Compound, Space group, System, measured, Method, Remark, Result
CaMn2As2, P-3m1, under biaxial strain of +1% in the (0001) plane, -, HSE, not the ground state; doubtful, calculated band gap 0.25 eV
Hf2PtSe3STe2, Cm, under biaxial strain of +3% in the (001) plane, -, HSE06+D3(BJ), -, calculated band gap 0.78 eV
BaPdGa3, I4mm, -, -, MACE-MPA-0 (machine-learned potential), without LO-TO splitting, highest zone-center phonon 153 cm-1
MgInZr8Au2, I4/mmm, -, -, GGA-PBEsol, -, volume 21.2 Å³/atom
La2PdCu, P4/mmm, -, -, r²SCAN, -, density of states within about 0.2 eV of the Fermi level 0.857 states/eV per atom; mean Fermi velocity 4.402 10⁵ m/s
PtCu3, Pm-3m, under biaxial strain of +2.4% in the (001) plane, -, MEAM (force field), -, lowest optical phonon at the zone centre (negative if imaginary) 96.45 cm⁻¹
NbIr3Si4, R3, -, -, MACE-MPA-0 (machine-learned potential), -, lowest optical phonon at the zone centre (negative if imaginary) 58.73 cm⁻¹
B3 beryllium telluride, -, -, "a = 5.626 Å (sphalerite, 298 K), density 5.09 g/cm³ (zincblende, calculated density)", r²SCAN, -, lattice constant a 5.663 Å; density 4.997 g/cm³; mean distance to the nearest neighbour 2.452 Å; mean distance from Be to its 4 nearest neighbours 2.452 Å
Sr3NF3, Pm-3m, -, -, DFT-LDA, -, lowest optical phonon at the zone centre (negative if imaginary) 80.88 cm⁻¹; birefringence (extraordinary less ordinary index) 0.000
KAlSe2, I-42d, -, -, LAK, -, formation energy -1.26 eV/atom
Ca2Ru, Fm-3m, -, -, r²SCAN, -, bulk modulus 41 GPa
BaNb2O6, C2/m, -, "BaNb2O6 (C2221): band gap 3.77 eV (powder, diffuse reflectance)", HISS+SOC, -, calculated smallest direct gap 6.036 eV; hole mass (harmonic mean over directions) 1.318 m_e; shear modulus (Hill average) 46.42 GPa; Young's modulus (Hill average) 120.0 GPa; Poisson's ratio (Hill average) 0.292; longitudinal speed of sound in a polycrystal 5.628 km/s
TiSi4C5, R3m, -, -, GGA-PBEsol, -, bulk modulus 208 GPa
Rb3CuI2, Immm, "+1.5% biaxial strain parallel to (001), zero out-of-plane strain", -, DD-RSH-CAM, -, calculated band gap 3.68 eV
Hf2CrPd, Fm-3m, -, -, PET-OMat-S (machine-learned potential), without LO-TO splitting, highest zone-center phonon 188 cm-1
Al2B2P3As, P3m1, -, -, AM05, -, calculated band gap 0.00 eV